When PdSn4 [Ccce] is calculated with BLYP, the cell volume per atom is 27.8 Å³ per atom. Experiment gives PdSn4 (Ccce) a volume of 23.55 Å³/atom (diffraction).

When KNa2N9 [C2/m] is calculated with PET-OMat-S (machine-learned potential), the cell volume per atom is 17.0 Å³ per atom.

When Ti3SiC4 [P-43m] is calculated with PBEsol, the cell volume per atom is 12.3 Å³ per atom.

When Rb2KCrF6 [Fm-3m] is calculated with PBE, the cell volume per atom is 18.0 Å³ per atom. When it is measured, the volume is 17.14 Å³/atom (diffraction).

We ran PBEsol on PdNiSi2 [Pmn21] and found that its cell volume per atom is 13.2 Å³ per atom.

We ran PBEsol on W2Mo5 [R-3m] and found that its cell volume per atom is 15.4 Å³ per atom.

When ordered Cd0.5Hg0.5S [Pca21] is calculated with PET-OMat-S+D3(BJ) (machine-learned potential), the cell volume per atom is 25.6 Å³ per atom.

When NbV2C3 [Immm] is calculated with PET-MAD-S 1.6 (machine-learned potential), the cell volume per atom is 9.8 Å³ per atom.

When BaSrMnSnO6 [P3m1] is calculated with PBE, the cell volume per atom is 15.2 Å³ per atom.

We ran PBEsol on ScGa2AlO6 [R3] and found that its cell volume per atom is 9.9 Å³ per atom.

We ran rev-vdW-DF2 on C [R-3m] and found that its cell volume per atom is 9.0 Å³ per atom. Measurements on C (Fd-3m) find a volume of 5.67 Å³/atom (313 K, diffraction).

When chalcopyrite AgGaS2 is calculated with MACE-MPA-0 (machine-learned potential), the cell volume per atom is 22.2 Å³ per atom. As measured, it has a volume of 21.15 Å³/atom (diffraction).

We ran PBE on GaScO3 [C2/m] and found that its cell volume per atom is 12.1 Å³ per atom.

We ran PBE on InGaN2 [P3m1] and found that its cell volume per atom is 13.9 Å³ per atom.

When IrPtCoAl3 [P4mm] is calculated with PET-OMat-S (machine-learned potential), the cell volume per atom is 13.4 Å³ per atom.

We ran PBEsol on RuNiSi2 [P21] and found that its cell volume per atom is 12.0 Å³ per atom.

We ran PBE on Ti3Co2Si3 [Cmcm] and found that its cell volume per atom is 13.7 Å³ per atom.

When L12 AuAg3 [Pm-3m] is calculated with PET-MAD-S 1.6 (machine-learned potential), the cell volume per atom is 17.6 Å³ per atom.

When FeCo4 [I4/mmm] is calculated with SevenNet-0 (machine-learned potential), the cell volume per atom is 10.8 Å³ per atom.

We ran LDA on VMoN2 [P-3m1] and found that its cell volume per atom is 9.0 Å³ per atom.

When ordered In0.8Ga0.2As0.2P0.2Sb0.6 [Cm] is calculated with PBEsol, the cell volume per atom is 30.1 Å³ per atom.

We ran SevenNet-0 (machine-learned potential) on A15 Nb3Bi and found that its cell volume per atom is 19.7 Å³ per atom.

We ran PET-OMAD-S (machine-learned potential) on Al3PAs2 [Cm] and found that its cell volume per atom is 22.0 Å³ per atom.

We ran PBE on ordered Al0.4In0.4Ga0.2P [Pm] and found that its cell volume per atom is 22.9 Å³ per atom.